Calculated properties

[PBE+D3(BJ)] InB3N2As2 (Imm2) (remark: doubtful): hole effective mass (harmonic mean over directions) = 0.485 m_0
[SevenNet-l3i5 (machine-learned potential)] Mg2N4SiSn (I-4, tetragonal), -1% biaxial strain parallel to (001): strain energy = 1.289 meV/atom, avg. in-plane stress (+ = tension) = -1.673 GPa
[LDA] CPbSnTi (P3m1, trigonal), P = 4 GPa: DOS within ~0.2 eV of EF = 0.720 states/eV per atom, spin polarisation in the vicinity of the Fermi level = 10.57 %, largest on-site spin moment = 0.610 μB
[LDA+U] GeO4Te (Cmmm, orthorhombic): hole effective mass (harmonic mean over directions) = 0.552 m_0
[HSE06@PBE] Na2NbO6Ta (R-3, rhombohedral): calculated Eg = 4.21 eV
[PBEsol] InLiO (P4/mmm, tetragonal), P = 10 GPa (remark: doubtful; without LO-TO splitting): top zone-centre optical mode = 416 cm-1
[PBE] CdB2HfO6 (R-3): CBM effective mass = 0.57 m_0
[SevenNet-l3i5 (machine-learned potential)] CO6Si2 (C2, monoclinic): B0 = 72 GPa
[B3LYP] AlCu2GaO4 (P-3m1, trigonal): calculated smallest direct gap = 4.417 eV
[SevenNet-l3i5 (machine-learned potential)] In4AlN5 (R3m): volume = 15.0 Å3/atom
[PBE] rock-salt CTi (remark: doubtful): average vF = 5.687 10⁵ m/s
[LAK] WSi2 (Fm-3m) (remark: doubtful: it includes the strain energy of another functional's geometry): ΔE relative to the MoSi2-type structure = 950.1 meV/atom
[vdW-DF2] MoVS3Se (P3m1), +1.5% uniaxial strain along [1-100]: net magnetization = 0.14 μB/atom
[r2SCAN] CrSeO5 (P4/n): net magnetization = 0.29 μB/atom
[PBEsol] cubic PbTiO3 (Pm-3m): polycrystalline Poisson's ratio ν (Hill average) = 0.278, longitudinal wave velocity of the polycrystalline aggregate = 6.211 km s⁻¹, transverse wave speed cT in a polycrystalline solid = 3.442 km s⁻¹, θD^el = 497.8 K; vs expt.: PbTiO3 (perovskite, P4mm): Poisson's ratio = 0.2 (ceramic, approximate); PbTiO3 (P4mm): Debye temperature = 337 K (polycrystal, calorimetric, specific heat)
[BLYP+D3(BJ)] ZnTe (P6222): B0 = 65 GPa; vs expt.: ZnTe (cubic ZnS type, F-43m): bulk modulus = 51 GPa (mean cation polyhedral modulus, equals crystal's by symmetry)
[PBE] NbWO4 (Cmmm), -1.6% biaxial strain in the (100) plane: volume = 11.3 Å3/atom
[PBE] HgSe2Sn (R-3m, rhombohedral): DOS within ~0.2 eV of EF = 0.405 states/eV per atom, average vF = 6.346 10⁵ m/s
[PBE] N8Si5Zr (Pm, monoclinic), +3% biaxial strain parallel to (010): strain energy = 28.41 meV/atom, avg. in-plane stress (+ = tension) = 12.67 GPa
[Stillinger-Weber (force field)] CdSe5Zn4 (I-4m2, tetragonal): volume = 23.7 Å3/atom
[MACE-MPA-0 (machine-learned potential)] AlFeLa2O6 (P4/mmm, tetragonal) (remark: without LO-TO splitting): top zone-centre optical mode = 567 cm-1
[PET-OMat-S (machine-learned potential)] AlBa2O6Ta (P4/mmm, tetragonal), -2% biaxial strain parallel to (100): volume = 12.9 Å3/atom
[PBEsol] CdHgTe2 (P3m1), +2% biaxial strain in the (0001) plane: strain energy = 5.860 meV/atom, avg. in-plane stress (+ = tension) = 1.409 GPa
[r2SCAN+rVV10] CrSe2 (P63/mmc, hexagonal), +2% biaxial strain parallel to (0001) (remark: without LO-TO splitting): top zone-centre optical mode = 399 cm-1